Y4Au4SiGe3 (space group Cm) | PET-OMAD-S (machine-learned potential) | volume per atom: 20.1 A^3/atom
Rb2CdZn2O4 (space group C2/m) | r²SCAN | volume per atom: 16.0 A^3/atom
TeS2 (space group C2) | LDA | volume per atom: 23.2 A^3/atom
Ba2TeSe (space group P4/mmm) | r²SCAN | volume per atom: 35.0 A^3/atom
Ga2SbP (space group Pmc21) | PBEsol | volume per atom: 24.0 A^3/atom
CaZn2Al2 (space group I4/mmm) | MACE-MPA-0 (machine-learned potential) | volume per atom: 19.4 A^3/atom
Ni5Pt3Si4 (space group I-42m) | HSEsol | volume per atom: 13.0 A^3/atom
HgN2 (space group C2/m) | r²SCAN | volume per atom: 26.3 A^3/atom
SrMoF6 (space group Fm-3m) | PBEsol | volume per atom: 20.5 A^3/atom
Mg2Sn3O8 (space group C2/m) | HSE06 | volume per atom: 12.4 A^3/atom
Y3Ag2Al (space group P4/mmm) | PET-OMAD-S (machine-learned potential) | volume per atom: 22.9 A^3/atom
Pb2SnS3 (space group Immm) | PBEsol | volume per atom: 25.1 A^3/atom
Cu2ZrSe3 (space group P21/m) | PET-OMat-S+D3(BJ) (machine-learned potential) | volume per atom: 20.4 A^3/atom
GaGeTe3 (space group P-31m) | HSE06+D3(BJ) | volume per atom: 28.0 A^3/atom
TiPd3Zn2 (space group P4/mmm) | r²SCAN | volume per atom: 14.4 A^3/atom
Rb2Tl3AgO2S (space group Pmm2) | r²SCAN | volume per atom: 29.6 A^3/atom
Ti (space group P6/mmm) | SevenNet-l3i5 (machine-learned potential) | volume per atom: 17.0 A^3/atom [measured: Ti (P63/mmc): volume 17.66 Å³/atom (diffraction)]
CaAg3Ga3 (space group P21/m) | r²SCAN | volume per atom: 19.0 A^3/atom
MnFe4 (space group I4/mmm) | MEAM (force field) | volume per atom: 11.8 A^3/atom
Rb2ScAgF6 (space group R-3) | r2SCANh | volume per atom: 17.0 A^3/atom
ZrPdAg (space group I4mm) | PBEsol | volume per atom: 17.5 A^3/atom
LiBS2 (space group I-42d) | rMS-RPBEl | volume per atom: 15.1 A^3/atom
YFeRuAsP (space group C2) | r²SCAN | volume per atom: 15.7 A^3/atom
ScPt2Si2 (space group P4/nmm) | PET-OMat-S (machine-learned potential) | volume per atom: 16.5 A^3/atom
Ni3Pt3Al2 (space group Fmmm) | HSE06 (remark: doubtful: the cell isn't fully relaxed) | volume per atom: 13.2 A^3/atom
Fe2Rh5AuAl4 (space group I4/mmm) | MACE-MPA-0 (machine-learned potential) (remark: doubtful: it relaxed to a cell whose proportions differ from the given one's by over 8%) | volume per atom: 14.0 A^3/atom
Sr2RhZn (space group R3m) | r2SCAN+D3(BJ) | volume per atom: 31.7 A^3/atom
RaPtBr3Cl3 (space group Cm) | PET-MAD-S 1.6 (machine-learned potential) | volume per atom: 30.1 A^3/atom
Sc5Sb4Se (space group Immm) | r²SCAN | volume per atom: 24.5 A^3/atom
Mn4Pt2CuAg (space group C222) | SevenNet-l3i5 (machine-learned potential) (remark: not the ground state) | volume per atom: 14.3 A^3/atom
LuS2 (space group C2/m) | PBEsol | volume per atom: 20.9 A^3/atom
KRbReBr6 (space group F-43m) | PBEsol (remark: not the ground state) | volume per atom: 31.1 A^3/atom